Experimentally, unstrained UAl3 (Pm-3m) has a volume of 19.23 Å³/atom (diffraction). Within DFT (LDA), UAl3 in Pm-3m (+2.25% uniaxial strain along [001]) (remark: not the ground state) is found to have a V/N of 18.6 A^3/atom.
Ba$_{3}$V$_{2}$O$_{7}$ in No. 139 was studied in PET-OMat-S (machine-learned potential), where its softest optical mode frequency at q = 0 (negative if unstable) equals 65.01 cm-1.
Within rVV10, ScOI in No. 12 is found to have a m$_{e}$* of 1.59 mₑ.
Ir$_{3}$Pt$_{2}$Al$_{5}$ in No. 123 (-1% biaxial strain in the (001) plane) was studied in MACE-MPA-0 (machine-learned potential), where its V/N equals 14.0 A^3/atom.
PoSe$_{3}$ in No. 229 (+2.25% biaxial strain in the (001) plane, other dimensions held) was studied in DFT (PBEsol), where its DOS near E$_{F}$ (about ±0.2 eV) equals 0.599 states/eV per atom, its average Fermi velocity equals 12.05 10⁵ m/s and its average of the two in-plane principal stresses (tension taken as positive) equals 3.400 GPa.
Ga$_{6}$PAs$_{5}$ in No. 5 (+2% uniaxial strain along [100]) was studied in DFT (r2SCAN), where its m$_{e}$* equals 0.06 mₑ.
Within DFT (r2SCAN), Ba$_{2}$Bi$_{2}$O$_{5}$ in No. 14 is found to have a median energy of optical transitions of 6.645 eV.
AlAsSSe3 in P1 was studied in hybrid DFT (HSE06), where its a-axis length equals 5.911 angstrom, its lattice parameter b equals 6.019 angstrom, its c lattice constant equals 6.226 angstrom, its D$_{calc}$ equals 3.719 g cm⁻³, its nearest-neighbor distance averaged over all atoms equals 2.273 angstrom and its shortest center-to-vertex distance in the As coordination polyhedron equals 2.190 angstrom.
Rh$_{3}$NiGa$_{2}$ in No. 164 (-1% uniaxial strain along [1-100]) was studied in DFT (PBEsol), where its V/N equals 12.9 A^3/atom.
C$_{5}$H$_{8}$Se$_{3}$ in No. 15 was studied in r2SCAN+rVV10, where its m$_{e}$* equals 2.66 mₑ.
RuNiPtTi in No. 216 was studied in MACE-MPA-0 (machine-learned potential), where its E$_{f}$ equals -0.30 eV/atom.
Pt$_{7}$Co in No. 139 was studied in PBEsol+DMFT (remark: not the ground state), where its largest local d moment surviving at long times in the paramagnet equals 1.886 μB and its largest equal-time local magnetic moment of any d shell equals 2.008 μB.